DFT results

| compound | symmetry | system | theory | remark | result | experimental value |
|---|---|---|---|---|---|---|
| SrPtSb | P-6m2 | - | DFT-PBEsol | - | mean atomic volume 26.0 A^3/atom | - |
| InNaSi2O6 pyroxene | - | Al-on-Si substitution, 1 in 8 | DFT-r2SCAN | - | net μ_spin per cell 1 μ_B; maximum local spin moment 0.648 μ_B | - |
| (0 0 1)-oriented Ag2K2GeS4 surface | Fddd | 5.2 Å film | DFT-PBEsol | - | ionization energy 5.12 eV | - |
| Pt2WSi3 | Pmc2_1 | - | DFT-PBEsol | - | calculated band gap 0.00 eV | - |
| Sn3Al3Ir4 | P2/m | - | HISS | - | calculated band gap 0.00 eV | - |
| Cd5MgS4Te2 | P3m1 | neutral Te vacancy (next to 1 Cd and 3 Mg), 36-atom cell | M06-SX | - | calculated widest band gap in the vicinity of the Fermi level 0.557 eV; calculated gap between the highest occupied and lowest unoccupied levels 0.557 eV | - |
| Sn3NbS8 | C2/m | sheet, 1 layer | HSE06+D3(BJ) | doubtful | E_vac − EF 5.78 eV | - |
| Ga3Pd4La2Si | C222 | neutral Pd vacancy (site 3 of 3), 30-atom cell | DFT-r2SCAN | - | N(E) within ~0.4 eV of EF 0.586 states/eV per atom | - |
| La5CSe4 | I4 | S-on-Se substitution, 1 in 12 | rev-vdW-DF2 | doubtful: it includes the strain energy of another functional's geometry | substitution energy -0.59 eV | - |
| W4NbS8Se2 | Cm | - | rVV10 | - | formation energy per atom -0.87 eV per atom | - |
| layered perovskite RuSr2O4 | - | P-on-Ru substitution, 1 in 5 | DFT-HSE06 | doubtful: the average over energy may be far from the value at the Fermi level itself, and can even change the other way | N(E) within ~0.4 eV of EF 0.151 states/eV per atom | - |
| A15 PtNb3 | Pm-3n | Y-on-Pt substitution, 1 in 8 | r2SCAN-L | - | N(E) within ~0.4 eV of EF 1.063 states/eV per atom | - |
| NaCsPH | P3m1 | - | DFT-HSE06 | - | mean atomic volume 27.7 A^3/atom | - |
| HfTa2Ge2 | P4/mbm | (100) surface, 10.4 Å film | DFT-r2SCAN | - | E_vac − EF 4.40 eV | - |
| Mn5Si3 | P6_3/mcm | Cu-on-Mn substitution (15-fold site), 1 in 20 | DFT-r2SCAN | - | N(E) within ~0.4 eV of EF 0.553 states/eV per atom; spin polarisation of the electronic states near the Fermi level 0.23 %; maximum local spin moment 3.041 μ_B | - |
| Al9Ag2Ti | P4/mmm | neutral Ag vacancy, 48-atom cell | DFT-r2SCAN | - | N(E) within ~0.4 eV of EF 0.388 states/eV per atom | - |
| La8AgSn2 | C2/m | - | DFT-r2SCAN | - | N(E) within ~0.4 eV of EF 1.114 states/eV per atom | - |
| InGeTe | R-3m | Sn-on-In substitution, 1 in 8 | HSE06+D3(BJ) | - | calculated gap between the highest occupied and lowest unoccupied levels 0.000 eV | - |
| Pt3Se4Te2 | - | Bi-on-Pt substitution (next to 3 Se and 3 Te) in a sheet, 1 in 9 | MS2 | doubtful | electron affinity (EA) 4.75 eV | - |
| (0 1 0)-oriented Al2ZnAu2 surface | Pmmn | 4.3 Å film | r2SCAN+D3(BJ) | - | E_vac − EF 4.48 eV | - |
| Hf2BN | Cmcm | neutral Hf vacancy (5-fold site), 32-atom cell | DFT (LDA) | - | N(E) within ~0.4 eV of EF 0.262 states/eV per atom | - |
| AuPt6Cr | P4/mmm | - | DFT-PBEsol | - | N(E) within ~0.4 eV of EF 1.095 states/eV per atom; spin polarisation of the electronic states near the Fermi level 31.37 %; maximum local spin moment 2.172 μ_B | - |
| Pd2AsTe | P-6m2 | (11-20) surface, 9.9 Å film | PET-MAD-S 1.6 (machine-learned potential) | - | surface energy 0.59 J m⁻² | - |
| antiperovskite InLa3N | Pm-3m | neutral N vacancy, 40-atom cell, from the pure elements | PET-OMat-S (machine-learned potential) | - | E_form 3.82 eV | - |
| Ag2LaLiP2 | P-3m1 | - | DFT-r2SCAN | doubtful: it includes the strain energy of another functional's geometry | formation energy per atom -0.81 eV per atom | - |
| K3BP2 | C2/c | Sb substituting for P, 1 in 8 | HSEsol | - | calculated widest band gap in the vicinity of the Fermi level 2.290 eV; calculated gap between the highest occupied and lowest unoccupied levels 2.290 eV | - |
| (0 1 0)-oriented Mg2SiO4 surface | Fddd | 7.0 Å film | rigid-ion Morse (force field) | - | surface energy 1.13 J m⁻² | - |
| Zr2HfSe2Te4 | Cm | - | r2SCAN+D3(BJ) | - | Se–neighbour distance averaged over the 3 closest atoms 2.682 angstrom | - |
| (1 1 0)-oriented orthorhombic PtSi surface | - | 6.1 Å film | DFT-HSE06 | - | E_vac − EF 4.96 eV | PtSi (Pnma): work function = 5.4 eV (300 K) |
| GaMnMg14 | P-6m2 | neutral Mg vacancy (next to 10 Mg and 2 Mn), 48-atom cell, from the pure elements | DFT-PBEsol | - | E_form 1.02 eV | - |
| SnBaO3 | R-3c | - | MACE-MPA-0+D3(BJ) (machine-learned potential) | - | mean atomic volume 14.4 A^3/atom | SnBaO3 (Pm-3m): volume = 13.87 Å³/atom (diffraction) |
| Al2Ag2Se3Te | C2 | S-on-Te substitution, 1 in 4 | MN15-L | - | calculated widest band gap in the vicinity of the Fermi level 2.010 eV; calculated gap between the highest occupied and lowest unoccupied levels 2.010 eV | - |